formula; space group; system; experiment; theory; remark; highest optical phonon frequency at Γ [1/cm]
orthorhombic lanthanum tantalate; Cmc21, no. 36; +3% (100) biaxial strain; unstrained LaTaO4 (P21/c): highest zone-centre phonon 832 cm⁻¹ (polycrystal, 97.5% dense, infrared reflectivity fit); DFT (PBEsol); without LO-TO splitting; 803
tetragonal ordered Sn0.75Ge0.25O2; P-4m2, no. 115; -2% (110) biaxial strain; -; DFT (PBEsol); without LO-TO splitting; 771
cubic LiZrIrSn; F-43m, no. 216; -; -; DFT (LDA); without LO-TO splitting; 395
rhombohedral Li2Zn3Al; R-3m, no. 166; -; -; PET-MAD-S 1.6 (machine-learned potential); without LO-TO splitting; 382
NaAu2Cl3; I4/mmm; -; -; DFT (PBEsol); without LO-TO splitting; 294
Rb2AgAsF6; Fm-3m; -; -; N12; without LO-TO splitting; 468
monoclinic WTiN; P2/m, no. 10; -; -; DFT (PBEsol); without LO-TO splitting; 636
trigonal MgCd4ZnS6; P3m1, no. 156; -; -; DFT (PBEsol); without LO-TO splitting; 372
cubic NaAg3ZrSe4; P-43m, no. 215; -; -; DFT (r2SCAN); without LO-TO splitting; 269
Pb2CdSnTe4; R3m; +2% uniaxial strain along [0001]; -; DFT (LDA); without LO-TO splitting; 131
orthorhombic ReRh2; Cmcm, no. 63; +2% (010) biaxial strain; -; SevenNet-0 (machine-learned potential); without LO-TO splitting; 202
stannite copper cadmium tin selenide; I-42m, no. 121; -3.6% biaxial (100) strain at constant perpendicular cell length; -; DFT (r2SCAN); without LO-TO splitting; 253